First-principles data

DFT-PBEsol gives Si3Ge2Sn (#156) a lattice parameter a of 4.016 Å and a unit-cell parameter c of 9.903 Å.

vdW-DF-C09 gives a (010)-oriented PtPd2Hg surface (#12) (thickness t = 5.8 Å) an E_vac − E_F of 4.62 eV.

PET-OMat-S+D3(BJ) (machine-learned potential) predicts that Y2Sc2AlGaN6 (C2) (remark: doubtful: the cell and its end members may not have kept one structure) has a mixing enthalpy with respect to Imm2 YScAlN3 and Imm2 YScGaN3 of -3.099 meV/atom.

DFT-PBEsol predicts that Ti_Ta in Li2TaNbO6 (#146) (1 in every 4 substituted) has a ΔE_sub of 2.41 eV.

DFT-PBE predicts that the (100) surface of CoNiCu (I4mm) (3.7 Å film) has an electronic density of states near the Fermi level (within about 0.2 eV) of 1.243 states/eV per atom, a degree of spin polarisation around E_F of -73.79 % and a maximum local spin moment of 1.903 Bohr magnetons.

HSE06@PBE gives Ge4S3Se5 (#5) a computed E_g^dir of 2.779 eV.

DFT-PBE gives a neutral Ga vacancy in GaAl3O6 (R3) (40-atom cell, from the pure elements) an E_form of 8.39 eV.

DFT-PBEsol predicts that a (110)-oriented alpha-LiBi surface (thickness t = 9.4 Å) (remark: doubtful) has a surface formation energy of 0.50 J m⁻².

vdW-DF-cx gives a sheet of ScSbSeTe2 an electron affinity χ of 4.36 eV.

DFT-PBE gives a (111)-oriented La3Ga surface (#221) (thickness t = 8.6 Å) a mean nearest-neighbour distance of 3.306 Å, a slab thickness between the outermost nuclei of 5.722 Å and a shortest nearest-neighbor distance of 3.289 Å.

DFT-PBEsol gives a (010)-oriented Sc4InN5 surface (#71) (thickness t = 9.0 Å) a computed bandgap of 0.69 eV.

DFT-PBEsol predicts that cubic niobium carbide has a V/N of 11.0 A^3/atom. In experiments on it, the volume is 11.16 Å³/atom (diffraction).

DFT-PBE predicts that a (100)-oriented PbSi2Ge3 surface (#119) (thickness t = 6.2 Å) has a computed bandgap of 0.00 eV.

DFT-PBE predicts that the (111) surface plane of cuprous oxide (Cu2O) (#224) (thickness t = 7.5 Å) has an ionization energy of 4.87 eV. Experimentally, the (111) surface of Cu2O (Pn-3m) has an ionisation energy of 5.78 eV ((111) face, 90 K, 6 eV laser photoemission).

DFT (LDA) predicts that a sheet of SnBiSbTe4 (R3m) (1 layer) has a ΔE_f of -0.16 eV per atom.

PBE+D3(BJ) gives InBiSbAsSeTe5 (#6) an avg. distance from Bi to its 6 NNs of 3.104 Å and an avg. distance from In to its 6 NNs of 2.966 Å.

PBE+D3(BJ) predicts that a two-dimensional (2D) nanosheet of WV2MoO10 (#81) (2 monolayers) has a net spin moment of 0.14 μB per atom.

PBE+U gives a (11-20)-oriented CoAlO3 surface (#148) (thickness t = 4.8 Å) (remark: doubtful: it includes the strain energy of another functional's geometry) a surface formation energy of 2.22 J m⁻².

HSE06@PBE predicts that the (110) surface of InAlGaAs3 (C2221) (11.0 Å film) has an electron affinity χ of 4.07 eV.

DFT-PBE gives Ga_Si in ZnSiSb2 (#156) (11.1% Ga substitution) a lattice parameter a of 4.309 Å, a unit-cell parameter c of 7.129 Å, an average distance from the dopant site to its 4 nearest neighbors of 2.738 Å and a per-atom volume change ΔV/V_0 of 0.103 %.

DFT-PBEsol predicts that Ga_Ti (site 2 of 2) in HfTi2VO8 (#35) (1 in every 4 substituted) has a ΔE_sub of 3.45 eV.

DFT-PBEsol predicts that Va_Sb^0 (next to 4 In and 2 Sb) in InGaSb2 (#8) (relative to the pure elements, supercell of 32 atoms) has an E_form of 0.69 eV.

DFT-PBE predicts that a film, in (100) orientation, of ScAg2 (thickness ≈ 7 Å) has a computed bandgap of 0.00 eV.

DFT (r2SCAN) gives the (001) surface of rock-salt YbS (Fm-3m) (17.0 Å film) an E_vac − E_F of 2.48 eV.

DFT-PBEsol predicts that barium disilicide (BaSi2) (#70) has a V/N of 24.9 A^3/atom. As measured, BaSi2 (P-3m1) has a volume of 25.20 Å³/atom (diffraction).

vdW-DF2 predicts that Na3Cl2I (#164) has an orientationally averaged effective hole mass (harmonic average) of 0.799 m0.

BLYP gives CoNiTi2O6 (#146) (remark: not the ground state; doubtful) a conduction-band effective mass of 6.67 m0.

PBE+D3(BJ) gives the (11-20) surface of CdZnTe2 (P3m1) (9.0 Å film) (remark: doubtful: it includes the strain energy of another functional's geometry) a surface formation energy of 0.33 J m⁻².

DFT-PBE gives the (0001) surface of hcp Ni (P63/mmc) (18.4 Å film) an E_vac − E_F of 5.07 eV. Experiment gives Ni (phase not stated) a work function of 5.15 eV (clean surface in vacuum).

MACE-MPA-0 (machine-learned potential) predicts that a (010)-oriented WMo surface (#65) (thickness t = 8.9 Å) has a surface formation energy of 3.03 J m⁻².

HSE06+D3(BJ) predicts that Al2In2GaP3As2 (Pm) has a computed bandgap of 1.55 eV.

DFT-PBE predicts that a two-dimensional (2D) nanosheet of antimony trisulfide (Sb2S3) (remark: doubtful) has an orientationally averaged effective hole mass (harmonic average) of 2.201 m0.